{"formula": "HfMoWN3", "sg": "#44", "case": "pressure: 5 GPa", "xc": "PBEsol", "volume per atom [Å3/atom]": 10.8}
{"formula": "CdHgSe2", "sg": "#74", "xc": "vdW-DF-C09", "DOS within ~0.4 eV of EF [states/eV per atom]": 0.229}
{"formula": "BeHg3S4", "sg": "#215", "xc": "HISS", "calculated band gap [eV]": 1.84}
{"formula": "CdIn2SiO6", "sg": "#148", "xc": "PBEsol", "calculated band gap [eV]": 1.15}
{"formula": "Ta3Mo4", "sg": "R3m", "xc": "rSCAN", "DOS within ~0.2 eV of EF [states/eV per atom]": 0.503}
{"formula": "Tl2SeCl4Br2", "sg": "#139", "case": "(001) biaxial strain, ε∥ = +3%, ε⊥ = 0", "xc": "HSE06", "average distance from each atom to its closest neighbor [Å]": 2.723, "minimum distance from Se to its nearest neighbors [Å]": 2.399, "d_max from Se to its first coordination shell [Å]": 2.564}
{"formula": "LiYbAg2Sb2", "sg": "P-3m1", "case": "+3% biaxial strain in the (0001) plane, other dimensions held", "xc": "r2SCAN", "average in-plane stress (tensile positive) [GPa]": 3.827}
{"formula": "TiNiAl4", "sg": "#24", "xc": "r2SCAN", "DOS within ~0.4 eV of EF [states/eV per atom]": 0.485, "total energy with respect to the F222-ordered phase [meV per atom]": -65.31}
{"formula": "TaPd2Cu", "sg": "P4/mmm", "xc": "EAM (force field)", "bulk modulus [GPa]": 117}
{"formula": "CaGeSeO6", "sg": "#149", "xc": "PBEsol", "E_form [eV per atom]": -1.73}
{"formula": "C4H3Cl2NS", "sg": "#14", "case": "pressure: 1.5 GPa", "xc": "rVV10", "reciprocal of the direction-averaged inverse hole effective mass [m_e]": 2.159}
{"formula": "TiMnInC", "sg": "#186", "xc": "PBEsol+SOC", "magnetic moment per atom [Bohr magnetons per atom]": 0.60}
{"formula": "orthorhombic tridymite (SiO2)", "sg": "#20", "case": "(010) plane strained biaxially by +1.6%", "xc": "r2SCAN", "volume per atom [Å3/atom]": 15.4, "measured": "unstrained SiO2 (C2221): volume = 15.08 Å³/atom (diffraction)"}
{"formula": "Nb3MoAl2C2", "sg": "#156", "xc": "PBEsol", "volume per atom [Å3/atom]": 14.0}
{"formula": "AuP3O8", "sg": "C2/m", "xc": "SCAN+rVV10", "median energy of optical excitations [eV]": 11.92}
{"formula": "MgTe", "sg": "F-43m", "case": "at 4.5 GPa", "xc": "WC", "electron band mass [m_e]": 0.36}